Calculated properties

## Rh3IrAl4 (P4/mmm), at 2.5 GPa
HSE06 results
V/N: 13 Å³ per atom

## C8H9NOS (#2), external pressure of 3 GPa
r2SCAN+D3(BJ) results
V/N: 8 Å³ per atom
measured: C8H9NOS (P-1) at ambient pressure: volume 10.35 Å³/atom (223 K, diffraction)

## InGaTeS (#8), Cm site ordering, fraction of unlike pairs = 50%
HSE06+D3 results
V/N: 29 Å³ per atom

## Ti6O (P-31m), +2% uniaxial strain along [0001]
GFN1-xTB (tight binding) results
V/N: 16 Å³ per atom
measured: unstrained Ti6O (P-31m): volume 15.43 Å³/atom (diffraction)

## Co2Cu3NiAl6 (#6)
r2SCAN results
V/N: 12 Å³ per atom

## TiMoN (#109)
r2SCAN results
V/N: 12 Å³ per atom

## MgHf4N5 (#87), +1.5% uniaxial deformation along [001]
PBEsol results
V/N: 11 Å³ per atom

## A15 Nb3Pt (Pm-3n)
HSE06 results
V/N: 17 Å³ per atom
measured: volume 17.16 Å³/atom (diffraction)

## NpNi2Si2 (#139), (110) plane strained biaxially by +0.75%
SevenNet-0 (machine-learned potential) results
V/N: 15 Å³ per atom

## Mg2Hg2SSe3 (#160)
HSE06 results
V/N: 27 Å³ per atom

## RbAu2PSe4 (I222), +2.25% biaxial strain in the (001) plane
PET-MAD-S 1.6 (machine-learned potential) results
V/N: 30 Å³ per atom

## CoAuCu4Sn6 (#164)
MACE-MPA-0 (machine-learned potential) results
V/N: 20 Å³ per atom

## ordered Pd4Se0.5S0.5 (#81), -1.6% uniaxial deformation along [100]
SevenNet-l3i5 (machine-learned potential) results
V/N: 16 Å³ per atom

## Y5Ti3Sb8 (#166)
PBEsol results
V/N: 26 Å³ per atom

## InCuSnS3 (#40)
PBEsol results
V/N: 20 Å³ per atom

## SrScS2 (#123)
r2SCAN results
V/N: 22 Å³ per atom